Formula & Space group & Case & Theory & Remark & Result & experimental value \\
\hline
YAg5Al2 & I4/mmm & - & DFT (PBEsol) & - & density of states within about 0.2 eV of the Fermi level 0.323 states/eV per atom & - \\
PdPt$_2$SbTe & P2$_1$/m, #11 & - & DFT (r2SCAN) & doubtful: the cells may differ in a second way, such as a distortion that only some of them made, so their differences needn't come from the stated change & density of states within about 0.2 eV of the Fermi level 0.458 states/eV per atom & - \\
CaAu$_2$Sn$_7$ & I4/mmm, #139 & under uniaxial strain of +0.75% in the [001] direction & r2SCAN+SOC & - & density of states within about 0.2 eV of the Fermi level 0.422 states/eV per atom & - \\
HfTiVTe$_6$ & P3m1, #156 & (0001) plane strained biaxially by +0.8% & r2SCAN+D3(BJ) & - & density of states within about 0.2 eV of the Fermi level 0.514 states/eV per atom; spin polarisation near the Fermi level 45.92 %; largest spin moment on one atom 1.740 μB; energy relative to the unstrained cell 0.793 meV/atom; mean in-plane stress, positive in tension 0.603 GPa & - \\
CuIn$_5$ & P4/mmm, #123 & (100) plane strained biaxially by -4.5% & AM05 & - & density of states within about 0.2 eV of the Fermi level 0.413 states/eV per atom & - \\
Ti$_2$InSi & P4/mmm, #123 & - & DFT (r2SCAN) & - & density of states within about 0.2 eV of the Fermi level 0.492 states/eV per atom; mean Fermi velocity 3.633 10⁵ m/s; shear modulus (Hill average) 51.99 GPa; Young's modulus (Hill average) 136.3 GPa; elastic constant C11 221.7 GPa; elastic constant C12 63.94 GPa & - \\
Pt7Pd & Fm-3m & +0.75% biaxial strain in the (001) plane & DFT (r2SCAN) & - & density of states within about 0.2 eV of the Fermi level 1.839 states/eV per atom; energy relative to the unstrained cell 1.208 meV/atom; mean in-plane stress, positive in tension 1.597 GPa & - \\
Fe$_2$CrCSn & P4/mmm, #123 & - & DFT (r2SCAN) & - & density of states within about 0.2 eV of the Fermi level 0.656 states/eV per atom; spin polarisation near the Fermi level -26.81 %; largest spin moment on one atom 2.191 μB & - \\
Nb$_3$Ru$_4$Al & R-3m, #166 & at the lattice parameters of Nb$_3$Ru$_4$In & DFT (PBEsol) & doubtful: the average over energy may be far from the value at the Fermi level itself, and can even change the other way & density of states within about 0.2 eV of the Fermi level 1.011 states/eV per atom & - \\
LaCuAuGe2 & I-4m2 & - & r2SCAN+SOC & - & density of states within about 0.2 eV of the Fermi level 0.260 states/eV per atom & - \\
TiCo$_7$ & P-6m2, #187 & (0001) plane strained biaxially by -1.5% & v2-sregTM & doubtful & density of states within about 0.2 eV of the Fermi level 1.012 states/eV per atom; spin polarisation near the Fermi level -60.39 %; largest spin moment on one atom 1.567 μB & - \\
SrRuAl$_2$ & Cmcm, #63 & at the lattice parameters of SrNiAl$_2$ & DFT (r2SCAN) & - & density of states within about 0.2 eV of the Fermi level 0.616 states/eV per atom & - \\
In$_4$Bi & P-3m1, #164 & under +1.2% shear between [0001] and [11-20] & DFT (r2SCAN) & - & density of states within about 0.2 eV of the Fermi level 0.405 states/eV per atom; energy relative to the unstrained cell 0.150 meV/atom; shear stress 0.129 GPa & - \\
NbGeO$_4$ & I-4, #82 & at the lattice parameters of VGeO$_4$ & DFT (PBEsol) & - & density of states within about 0.2 eV of the Fermi level 0.448 states/eV per atom; elastic constant C11 9.33 GPa; elastic constant C12 22.02 GPa; elastic constant C13 20.37 GPa; elastic constant C33 26.37 GPa; elastic constant C44 -2.14 GPa & - \\
Ti$_2$TaAl & P4/mmm, #123 & - & rSCAN & - & density of states within about 0.2 eV of the Fermi level 1.007 states/eV per atom; mean Fermi velocity 3.446 10⁵ m/s & - \\
NbPd$_3$Pt$_5$ & Imm2, #44 & - & MS0 & doubtful: the average over energy may be far from the value at the Fermi level itself, and can even change the other way & density of states within about 0.2 eV of the Fermi level 0.840 states/eV per atom & - \\
RhCu$_3$Al$_6$ & P3m1, #156 & - & AM05 & - & density of states within about 0.2 eV of the Fermi level 0.184 states/eV per atom & - \\
MoSTe & P3m1 & - & DFT (LDA) & - & density of states within about 0.2 eV of the Fermi level 0.398 states/eV per atom & - \\
Nb$_8$Pt & Fmmm, #69 & - & SCAN+rVV10 & - & density of states within about 0.2 eV of the Fermi level 0.716 states/eV per atom & - \\
RbHgBr$_3$ & Pm-3m, #221 & - & DFT (r2SCAN) & - & density of states within about 0.2 eV of the Fermi level 0.150 states/eV per atom & - \\
TiAl3N4 & Pm-3m & on the lattice of Al3InN4 & DFT (r2SCAN) & - & density of states within about 0.2 eV of the Fermi level 0.202 states/eV per atom; spin polarisation near the Fermi level 16.92 %; largest spin moment on one atom 0.289 μB & - \\
CeIrGe3 & I4mm & - & DFT (LDA) & - & density of states within about 0.2 eV of the Fermi level 2.065 states/eV per atom; spin polarisation near the Fermi level 57.48 %; largest spin moment on one atom 0.369 μB & ordered moment 0.62 μB (for Ce, 1.5 K, powder neutron diffraction) \\
RuCo2NiPtAl5 & Amm2 & - & SOGGA & - & density of states within about 0.2 eV of the Fermi level 0.450 states/eV per atom & - \\
Ni$_2$Pd$_4$Ge$_3$ & Amm2, #38 & - & SG4 & - & density of states within about 0.2 eV of the Fermi level 0.322 states/eV per atom & - \\